DFT results

* ordered Ge0.125Si0.875 in P3m1, Sn_Ge, 1 out of 4: PBEsol ΔE_sub 0.6 eV
* WGeSi in I4mm, Sb_Ge, 1 out of 9: r2SCAN density of states N(E) averaged over approximately E_F ± 0.4 eV 0.170 states/eV per atom
* β-AlGaO3(100) surface, 5.8 Å thick film: PBE (remark: doubtful: it includes the strain energy of another functional's geometry) surface energy 0.7 J/m2
* Ge2SbGaTe4Se in P3m1, Sn_Sb, 1 out of 4: LDA (remark: doubtful) ΔE_sub -0.2 eV
* PdFeAs2Se2 in P21: MACE-MPA-0 (machine-learned potential) formation energy -0.3 eV/atom
* InN (indium nitride), (11-20) surface, 3.6 Å thick film: PBE electron affinity χ 4.4 eV; vs experiment: InN (P63mc): electron affinity 5.8 eV (approximate)
* AgInSe2 (silver indium selenide) in P3m1: PBEsol lattice parameter a 4.288 Å, c-axis length 6.927 Å, density 5.730 g cm⁻³, average nearest-neighbour interatomic distance 2.578 Å, shortest nearest-neighbor distance 2.530 Å; vs experiment: AgInSe2 (chalcopyrite, I-42d): density 5.81 g/cm³ (X-ray)
* Sn3S4Se2 in P-3m1, Nb_Sn (next to 6 S), 1 out of 12: PET-OMAD-S+D3(BJ) (machine-learned potential) ΔE_sub -1.1 eV
* ordered Sb2S0.5Te2.5 in P1, Sb_Te^0 (site 2 of 5), 30-atom simulation cell, with respect to the elemental phases: PBE+D3(BJ) formation enthalpy 0.7 eV
* CsScBr2Cl in P4/mmm: PBE atomic volume 31 Å³ per atom
* ZnCuNiPt(110) surface in Pmm2, 4.3 Å thick film: PBE work function 5.0 eV
* diaspore (HAlO2), (010) surface, 4.3 Å thick film: WC calculated electronic band gap 3.9 eV
* ordered Ge0.25Si0.75O2 in Cmmm, B_Si (site 2 of 2), 1 out of 6: PBE calculated widest DOS gap near the Fermi level E_F 3.515 eV, calculated energy of the lowest unoccupied state relative to the highest occupied state 0.000 eV
* TaPb2YO6 in Amm2: PBE lattice parameter a 8.138 Å, cell length b 6.200 Å, c-axis length 6.422 Å, density 7.997 g cm⁻³, average nearest-neighbour interatomic distance 2.065 Å, shortest nearest-neighbor distance 1.853 Å
* TiTa3C4 in C2/m, S_C (next to 5 Ta and 1 Ti), 25% S doping: PBEsol lattice parameter a 10.79 Å, cell length b 3.195 Å, c-axis length 5.637 Å, average distance from the impurity site to the 6 nearest atoms 2.487 Å, ΔV/V (per-atom volumes) 11.08 %
* SnHfSe2Te2 in Pm, atomically thin sheet, 2-layer-thick film: rev-vdW-DF2 (remark: doubtful) work function 5.6 eV
* BiAu2InSb2(11-20) surface in R3m, 7.0 Å thick film: PBE average nearest-neighbour interatomic distance 2.767 Å, distance between the top and bottom atomic planes of the slab 5.592 Å, shortest nearest-neighbor distance 2.663 Å
* wurtzite indium antimonide(11-20) surface in P63mc, 4.6 Å thick film: rev-vdW-DF2 electron affinity χ 3.8 eV; vs experiment: InSb (F-43m): electron affinity 4.59 eV
* GaIn2P3 in P3m1, Si_P (site 5 of 6), 4.17% Si doping: PBEsol (remark: doubtful) net μ_spin per cell 0.309 μ_B, maximum spin magnetic moment on a single atom 0.028 μ_B
* Cr3Ga in Pm-3n: vdW-DF (remark: doubtful: it includes the strain energy of another functional's geometry) formation energy 0.1 eV/atom; vs experiment: formation enthalpy -47.2 kJ/mol (powder, 298 K, direct synthesis calorimetry)
* ordered Cd0.5Zn0.5Se(010) surface in Cm, 8.3 Å thick film: PBE0@PBE calculated electronic band gap 3.3 eV; vs experiment: bulk Cd0.5Zn0.5Se (alloy, F-43m): band gap 2.1 eV (experimental value quoted from Adachi's 2009 compilation)
* Cu3Au-type Pt3V(111) surface, 4.5 Å thick film: r2SCAN density of states N(E) averaged over approximately E_F ± 0.2 eV 1.138 states/eV per atom, spin polarization near the Fermi level 13.86 %, maximum spin magnetic moment on a single atom 1.643 μ_B
* WTiSi4 in F222: MACE-MPA-0 (machine-learned potential) atomic volume 14 Å³ per atom
* GaAs (gallium arsenide), (110) surface, 22.4 Å thick film: HSE06@PBE ionisation energy 5.2 eV; vs experiment: ionisation energy 5.47 eV ((110) face)